Calculated properties

Compound & Symmetry & Case & Theory & Remark & Volume per atom [Å³ per atom] & measured \\
\hline
RhNi7 & Fm-3m & - & PET-OMat-S (machine-learned potential) & - & 11 & - \\
monoclinic In$_3$GaP$_3$As & Cm & - & PET-MAD-S 1.6 (machine-learned potential) & - & 25 & - \\
cubic Na$_3$Sb & - & ε_[001] = +0.5%, uniaxial & TPSS & - & 27 & unstrained Na3Sb (P63/mmc): volume 29.48 Å³/atom (diffraction) \\
9R-BaSiO$_3$ & - & ε_[1$\bar{1}$00] = -3%, uniaxial & PET-MAD-S 1.6 (machine-learned potential) & - & 12 & - \\
monoclinic Sc$_6$SnSi$_2$Te$_3$ & C2/m & - & PBEsol & doubtful: it relaxed to a cell whose proportions differ from the given one's by over 8% & 23 & - \\
BaNiZn & P-6m2 & - & LDA & - & 23 & - \\
Sc4TiNbIn6 & I4/mmm & - & PET-OMat-S (machine-learned potential) & - & 21 & - \\
CdTiSeO6 & P312 & - & B1WC & - & 11 & - \\
tetragonal Ta$_5$Mo & P4/mmm & - & r²SCAN & - & 18 & - \\
monoclinic Cs$_2$Na$_3$LiAs$_2$ & Pm & - & WC & - & 31 & - \\
tetragonal ZnAl$_2$SnBi$_4$ & I$\bar{4}$2m & - & r²SCAN & - & 34 & - \\
tetragonal ScZrSn & I4mm & - & PET-OMat-S (machine-learned potential) & - & 23 & - \\
NbTaMo4 & Cmmm & - & LDA & - & 16 & - \\
orthorhombic In$_3$AlP$_3$Sb & Pmm2 & - & r²SCAN & - & 26 & - \\
Ga6AlN7 & R3m & - & PBEsol & - & 11 & - \\
tetragonal HfTiN$_2$O & I4mm & - & r²SCAN & - & 16 & - \\
t-HfO$_2$ & - & - & r²SCAN & - & 11 & HfO2 (P21/c): volume 11.53 Å³/atom (diffraction) \\
trigonal ScIn$_2$N$_3$ & P3m1 & (0001) in-plane biaxial strain of -2% & PBEsol & - & 15 & - \\
tetragonal Cs$_2$AgCl$_7$ & I4/mmm & - & MACE-MPA-0 (machine-learned potential) & - & 34 & - \\
orthorhombic Pt$_5$Pb & Cmmm & - & HSE12s & - & 16 & - \\
trigonal TiP$_2$O$_6$F$_2$ & P$\bar{3}$m1 & (0001) in-plane biaxial strain of +0.75% & SevenNet-l3i5+D3(BJ) (machine-learned potential) & - & 13 & - \\
orthorhombic BeZnSeTe & Pmm2 & ε_[001] = +3.6%, uniaxial & SCAN & - & 23 & - \\
CuAu-I-type MnPd & - & ε_[110] = -1.5%, uniaxial & HSE06 & - & 15 & unstrained MnPd (P4/mmm): volume 14.84 Å³/atom (diffraction) \\
tetragonal CaPtNiGa$_2$ & I$\bar{4}$m2 & - & AM05 & - & 17 & - \\